trigonal O2 S1 Sr3 (No. 164); MACE-MPA-0+D3(BJ) (machine-learned potential); V/N 20.1 Å³/atom
L10 NiPt; DFT-r2SCAN; V/N 13.1 Å³/atom
W3Ag (P2/m), -0.5% biaxial strain in the (001) plane; MACE-MPA-0 (machine-learned potential); V/N 16.1 Å³/atom
PtCu2Al (Cmmm); DFT-PBE; V/N 13.7 Å³/atom
orthorhombic F7 Hg2 Mn1 Na1 (No. 74); PBE+U; V/N 15.3 Å³/atom
6H-SiC (No. 186); DFT-PBEsol; V/N 10.3 Å³/atom [experiment: volume = 10.36 Å³/atom (6-layer polytype, diffraction)]
HfZr3O8 (I4/mmm); DFT-r2SCAN; V/N 10.9 Å³/atom
hexagonal Au1 I1 (No. 186); DFT-PBE; V/N 34.8 Å³/atom [experiment: Au1 I1 (P42/ncm): volume = 32.48 Å³/atom (diffraction)]
SnSiO4 (Cmmm), -3% biaxial strain in the (001) plane; DFT-PBEsol; V/N 9.6 Å³/atom
Co5Pd (P-3m1), -0.8% uniaxial strain along [1-100]; MACE-MPA-0 (machine-learned potential); V/N 11.8 Å³/atom
cubic CaTiO$_3$ (No. 221), (001) biaxial strain, ε = +2%; rigid-ion Morse (force field); V/N 11.7 Å³/atom [experiment: unstrained CaTiO3 (Pnma): volume = 11.17 Å³/atom (298 K, diffraction)]
PtAgCuAl (Pmmm), +1% uniaxial strain along [010]; DFT-r2SCAN; V/N 14.4 Å³/atom